Simulation summary

r2SCAN meta-GGA gives Pr2Ni12Si7 (P-6, no. 174) an average volume per atom of 13 Å³/atom.

HSEsol predicts that rocksalt BaO (Fm-3m, no. 225) has an average volume per atom of 20 Å³/atom.

r²SCAN+rVV10 predicts that orthorhombic LaBO3 has an average volume per atom of 12 Å³/atom. In the lab, LaBO3 (Pnma) shows a volume of 12.39 Å³/atom (296 K, diffraction).

HSE06+D3 gives Ta3SI4Cl3 (P3m1, no. 156) an average volume per atom of 26 Å³/atom.

HSE06 hybrid DFT predicts that two-layer pseudowollastonite (CaSiO3) (C2/c) has an average volume per atom of 13 Å³/atom. Experimentally, it has a volume of 13.27 Å³/atom (diffraction).

PBE0 predicts that Lu17Al6MoO36 (P1, no. 1) has an average volume per atom of 12 Å³/atom.

r2SCAN meta-GGA predicts that Ca3Al2N4 (P212121, no. 19) has an average volume per atom of 14 Å³/atom. Experiment gives it a volume of 13.71 Å³/atom (293 K, diffraction).

r2SCAN meta-GGA gives LiRhAl2 (Fm-3m, no. 225) an average volume per atom of 13 Å³/atom. In experiments on it, the volume is 13.35 Å³/atom (diffraction).

r²SCAN+rVV10 predicts that Na2InAlTe4 (I-4, no. 82) has an average volume per atom of 35 Å³/atom.

r2SCAN meta-GGA gives ottemannite (Sn2S3) (Pnma, no. 62) an average volume per atom of 25 Å³/atom. Experimentally, it has a volume of 23.34 Å³/atom (diffraction).

r2SCAN meta-GGA predicts that TaRe2B (Cmcm, no. 63) has an average volume per atom of 13 Å³/atom.

r2SCAN meta-GGA gives BaGe2P2 (P42mc) an average volume per atom of 25 Å³/atom. Experiment gives it a volume of 24.66 Å³/atom (diffraction).

r²SCAN+rVV10 predicts that K3NaW2O8 (C2/c, no. 15) has an average volume per atom of 17 Å³/atom. As measured, it has a volume of 17.39 Å³/atom (293 K, diffraction).

r2SCAN meta-GGA predicts that Ni2PdTe4 (Fd-3m, no. 227) has an average volume per atom of 23 Å³/atom.

r2SCAN meta-GGA gives HfZr5C6 (C2/m) an average volume per atom of 13 Å³/atom.

DFT (PBEsol) predicts that Nb15IrC8 (Cm) has an average volume per atom of 14 Å³/atom.

r²SCAN+rVV10 gives Ag3Cd2F7 (Cmc21, no. 36) an average volume per atom of 14 Å³/atom.

r²SCAN+rVV10 gives PbSn4Te5 (R-3m) an average volume per atom of 32 Å³/atom.

r²SCAN+rVV10 predicts that Ba5P4 (Cmce, no. 64) has an average volume per atom of 32 Å³/atom. In experiments on Ba5P4 (Pnma), the volume is 32.10 Å³/atom (diffraction).

r2SCAN meta-GGA gives Ba2CdSe3 (Pnma, no. 62) an average volume per atom of 32 Å³/atom. When it is measured, the volume is 30.79 Å³/atom (diffraction).

r²SCAN+rVV10 predicts that LiSc3O4 (Pm-3m, no. 221) has an average volume per atom of 10 Å³/atom.

r²SCAN+rVV10 predicts that HfBeBi (P4/nmm, no. 129) has an average volume per atom of 21 Å³/atom.

r2SCAN meta-GGA predicts that Ni2Ge (Pnma) has an average volume per atom of 12 Å³/atom.

r2SCAN meta-GGA predicts that Cu3Te2 (P4mm, no. 99) has an average volume per atom of 20 Å³/atom.